DFT results

PET-OMat-S (machine-learned potential) gives In2Ga2Al3Sb7 in R3m a V/N of 32 Å3/atom.

vdW-DF-cx gives SrLaAgAl in F-43m a V/N of 28 Å3/atom.

PET-OMat-S (machine-learned potential) predicts that Fe8Co2GaSn in I4/mmm has a V/N of 12 Å3/atom.

PBEsol predicts that BaCu3In in I4mm has a V/N of 21 Å3/atom.

HSE06 predicts that Zr3Ti3Ge2As in P-62m (-1% biaxial strain in the (0001) plane) has a V/N of 18 Å3/atom.

PET-OMAD-S (machine-learned potential) gives HfSiGe2O8 in C2/m a V/N of 10 Å3/atom.

WC predicts that zinc-blende gallium nitride in F-43m has a V/N of 12 Å3/atom. In the lab, GaN (P63mc) shows a volume of 11.52 Å³/atom (diffraction).

PET-OMat-S (machine-learned potential) predicts that CaYIr4 in F-43m has a V/N of 18 Å3/atom.

r2SCAN predicts that zinc-blende ZnTe (biaxially strained by +2.25% in the (111) plane) has a V/N of 29 Å3/atom. Measurements on unstrained ZnTe (F-43m) find a volume of 28.08 Å³/atom (diffraction).

LAK gives TiTaRu4Al2 in P4/mmm a V/N of 15 Å3/atom.

LDA predicts that Al5P3Sb2 in R3m has a V/N of 23 Å3/atom.

r2SCAN gives HfIrGa5 in P4/mmm a V/N of 17 Å3/atom.

HSE06+D3(BJ) gives Sc2HfN2 in R-3m a V/N of 14 Å3/atom.

PBEsol gives Hf2Mn3Ir in R-3m (remark: not the ground state) a V/N of 14 Å3/atom.

PBEsol gives LaNbSe4 in C2/c a V/N of 26 Å3/atom.

PBEsol gives HfZrTaNbGe2 in C2/c a V/N of 18 Å3/atom.

MACE-MPA-0 (machine-learned potential) predicts that Hf3Si2 in P4/mbm has a V/N of 18 Å3/atom.

PBEsol predicts that PdPt5 in C2/m has a V/N of 15 Å3/atom.

r2SCAN predicts that Ti2Sn in P-62m has a V/N of 19 Å3/atom. Experiment gives Ti2Sn (P63/mmc) a volume of 17.81 Å³/atom (diffraction).

PET-OMAD-S (machine-learned potential) predicts that B3As2Sb in I-4m2 (+1% biaxial strain in the (001) plane) has a V/N of 15 Å3/atom.

GFN1-xTB (tight binding) predicts that TaW7 in P4/mmm has a V/N of 17 Å3/atom.

PET-MAD-S 1.6 (machine-learned potential) predicts that SrGa2Po4 in I422 has a V/N of 36 Å3/atom.

r2SCAN+SOC gives Zn2Sn2P3Sb in C2 a V/N of 25 Å3/atom.

PET-OMat-S (machine-learned potential) gives wolframite-type scandium tantalate ([010] axis strained uniaxially by -1%) a V/N of 12 Å3/atom.

PET-OMAD-S (machine-learned potential) gives CaSnSSe in Pmm2 a V/N of 25 Å3/atom.

SevenNet-l3i5 (machine-learned potential) predicts that CdSnSe2 in P4/mmm has a V/N of 26 Å3/atom.

PET-OMAD-S (machine-learned potential) gives scheelite hafnium germanate a V/N of 10 Å3/atom. As measured, it has a volume of 10.34 Å³/atom (diffraction).

rSCAN gives TaIr in Cmcm a V/N of 16 Å3/atom. Experiment gives TaIr (Pmma) a volume of 15.47 Å³/atom (diffraction).

PET-OMat-S (machine-learned potential) gives NiAs-type niobium monosulfide a V/N of 16 Å3/atom. Experimentally, NbS (P63/mmc) has a volume of 15.42 Å³/atom (diffraction).

r2SCAN gives Sr2CaIn2As4 in C2/m a V/N of 29 Å3/atom.

HSE06 predicts that SrMgZnN2 in I4mm has a V/N of 16 Å3/atom.

rVV10 predicts that La4Pt4IBr3 in Cm has a V/N of 31 Å3/atom.